DFT results

Formula; Symmetry; System; Method; Remark; Computed energy band gap [eV]; measured
hexagonal Na3P; P63/mmc; -; PW91; -; 0.49; -
SnGe₃SSe₃; Pm, no. 6; pressure: 4 GPa; GW (G0W0 from PBE); -; 0.43; -
In8Se5S3; P3m1; -; HSE06@PBE; -; 1.19; -
PtSeTe; P3m1, no. 156; -; DFT-r2SCAN; -; 0.00; -
Ta₂O₅; Pmmn, no. 59; under biaxial strain of +2.25% in the (001) plane; DFT-r2SCAN; -; 2.59; unstrained Ta2O5 (phase not stated): band gap = 4.1 eV (approximate value)
Ti₃SiO₈; Cmmm, no. 65; +3.6% shear deformation between [010] and [100]; DFT-HSE06; -; 3.15; -
Li₆CdO₄; P4₂/nmc, no. 137; -; DFT-HSE06; -; 4.29; -
Mo₃TaS₆Se₂; P3m1, no. 156; -; PBE+D3(BJ); -; 0.00; -
HfZr₂TiO₈; C222, no. 21; +3% shear deformation between [010] and [100]; DFT-HSE06; -; 4.63; -
polar orthorhombic ZrO₂; -; pressure: 8 GPa; PW91; -; 3.92; ZrO2 (phase not stated) at ambient pressure: band gap = 5.7 eV (approximate)
TaSnS₂Se₂; P3m1, no. 156; under biaxial strain of -1.6% in the (0001) plane; PBE+D3(BJ); -; 0.00; -
SnO₂; P6₂22, no. 180; -; HSE06@PBE; -; 3.45; SnO2 (tetragonal, P42/mnm): band gap = 3.6 eV
ordered InP₀.₅As₀.₅; P4̄m2, no. 115; -; DFT-r2SCAN; -; 0.52; -
ordered Hf₀.₇₅Zr₀.₂₅O₂; C2/m, no. 12; -; HSE06@PBE; -; 5.79; -
Pb2ScTaS6; C2/m; -; DFT-HSE06; -; 1.25; -
Mg₂PBr; R3m, no. 160; -; DFT-r2SCAN; -; 0.91; -
CdSSe₄; Pmn2₁, no. 31; uniaxially strained by +0.8% along [100]; r2SCAN+D3(BJ); -; 0.86; -
Pb₃Zr₂S₇; I4/mmm, no. 139; -; DFT-PBEsol; -; 0.28; -
ZrN; P6₃/mmc, no. 194; -; PBEsol+SOC; -; 0.00; ZrN (Fm-3m): band gap = 0 eV (a metal, no gap)
Ga₂AlB₃N₆; R3, no. 146; pressure: 1.5 GPa; HSE06@PBE; -; 3.17; -
AlIn₃AsSb₃; R3m, no. 160; -; DFT-PBEsol; doubtful: the gap is so narrow that the bands may be crossed or inverted; 0.10; -
tetragonal BaTiO₃; -; uniaxially strained by +2% along [100]; DFT (LDA); -; 1.78; unstrained BaTiO3 (tetragonal, P4mm): band gap = 3.3 eV
Re3O4; R-3m; at 9 GPa; TPSS; -; 0.00; -
B1 ZnO; -; under biaxial strain of +2% in the (111) plane; TPSS; -; 0.76; unstrained ZnO (wurtzite, P63mc): band gap = 3.37 eV (bulk)
Zn₃SSe₂; I4̄m2, no. 119; -; PBE0@PBE; -; 3.34; -
SnGe₃O₇; C2, no. 5; -; DFT-r2SCAN; -; 1.74; -
Ge₃N₄; I4̄3d, no. 220; uniaxially strained by +1.2% along [110]; HSE06@PBE; -; 3.21; -
CuFeMn₂O₆; R3, no. 146; -; DFT-PBE; -; 0.18; -
La₄PdZnO₈; C2/m, no. 12; -; DFT-PBE; -; 0.21; -
ordered Sn₀.₅Si₀.₅C; P3m1, no. 156; ordered P3m1 structure with 12% unlike-atom pairs; DFT-HSE06; -; 1.61; -
WMoTe4; -; sheet; DFT-HSE06; -; 1.63; -
1T-SnSe₂; -; pressure: 6 GPa; PBE+D3(BJ); -; 0.00; SnSe2 (P-3m1): band gap = 1.0 eV (n-type)